Computed values

At the HSE06 hybrid DFT level, GaAl2BAs4 (space group Pm, #6) shows a volume of 20.4 Å³ per atom.

At the SevenNet-0+D3(BJ) (machine-learned potential) level, BeMn3S4 (space group Cm, #8) (remark: doubtful) shows a volume of 16.8 Å³ per atom.

According to vdW-DF3-opt2, CuYCl4 (space group I-4, #82) has a volume of 26.1 Å³ per atom.

At the r2SCAN+rVV10 level, MgPb2S2Se (space group Immm, #71) shows a volume of 24.1 Å³ per atom.

According to HSE06 hybrid DFT, TlMgInCl6 (space group P312) has a volume of 30.1 Å³ per atom.

At the Stillinger-Weber (force field) level, Hg2SSe (space group I-42d, #122) shows a volume of 26.6 Å³ per atom.

At the SG4 level, MgLaCu2 (space group P63/mmc, #194) shows a volume of 20.0 Å³ per atom.

According to PBEsol+D3(BJ), AlSiP (space group P3m1) (-1.5% biaxial strain in the (0001) plane) has a volume of 19.6 Å³ per atom.

According to HSE06 hybrid DFT, CsSbO2 (space group C2/c) has a volume of 24.8 Å³ per atom.

At the r2SCAN meta-GGA level, TaTiC2 (space group Pmmn, #59) shows a volume of 10.7 Å³ per atom.

At the r2SCAN meta-GGA level, YCuP (space group P-62m) shows a volume of 17.3 Å³ per atom.

At the rVV10 level, Sn2Pt2S4Te3Se (space group Cm, #8) shows a volume of 25.4 Å³ per atom.

According to OFR2, HfMnPtRh (space group F-43m, #216) has a volume of 15.8 Å³ per atom.

At the DFT-LDA level, AgTlS (space group P4/nmm, #129) shows a volume of 21.4 Å³ per atom.

According to PET-MAD-S 1.6 (machine-learned potential), Pd2B (space group Pnnm, #58) ((100) in-plane biaxial strain of -2.4%) has a volume of 12.5 Å³ per atom. Experiment gives unstrained Pd2B (Pnnm) a volume of 12.47 Å³/atom (diffraction).

According to PET-MAD-S 1.6 (machine-learned potential), Li2LaYSe4 (space group P2/m) has a volume of 24.5 Å³ per atom.

According to HSE06 hybrid DFT, CsLaSeTe (space group R3m, #160) has a volume of 39.7 Å³ per atom.

According to DFT (PBEsol), GeSi2 (space group I41/amd, #141) ([100] axis strained uniaxially by -2%) has a volume of 20.6 Å³ per atom.

At the DFT (PBEsol) level, OsPt5 (space group Cmmm) shows a volume of 14.8 Å³ per atom.

At the DFT-LDA level, SnGe12Si3 (space group P3m1, #156) ((0001) in-plane biaxial strain of +1.5%) shows a volume of 22.9 Å³ per atom.

At the DFT (PBEsol) level, GaAlB3N5 (space group R3m, #160) ((0001) in-plane biaxial strain of -0.75%) shows a volume of 7.7 Å³ per atom.

According to MS-B86bl, InAl4Sb2P3 (space group Cm, #8) has a volume of 25.1 Å³ per atom.

According to PET-MAD-S 1.6 (machine-learned potential), YIn3N4 (space group P-43m) has a volume of 16.3 Å³ per atom.

According to DFT (PBEsol), Ga2BAs2Sb (space group Imm2, #44) has a volume of 20.9 Å³ per atom.

At the r2SCAN+rVV10 level, MgGaScSe2Te2 (space group C2) shows a volume of 30.4 Å³ per atom.

At the r2SCAN meta-GGA level, SrAu2In5 (space group C2/m, #12) shows a volume of 24.9 Å³ per atom.

At the DFT-LDA level, Co2AlSi2 (space group P-3m1, #164) shows a volume of 11.7 Å³ per atom.

According to DFT (PBEsol), Cd6Hg2Se5Te3 (space group P3m1, #156) has a volume of 30.5 Å³ per atom.

According to r2SCAN meta-GGA, Co2Al5 (space group C2/m, #12) has a volume of 13.0 Å³ per atom. In the lab, Co2Al5 (P63/mmc) shows a volume of 13.67 Å³/atom (diffraction).

At the HSE12 level, Cs5RbCl2Br4 (space group C2/m, #12) shows a volume of 46.3 Å³ per atom.

According to r2SCAN meta-GGA, MgYGaO4 (space group Imma, #74) has a volume of 12.0 Å³ per atom.

At the GFN1-xTB (tight binding) level, CaF2-type nickel disilicide shows a volume of 15.0 Å³ per atom. In the lab, it shows a volume of 13.17 Å³/atom (diffraction).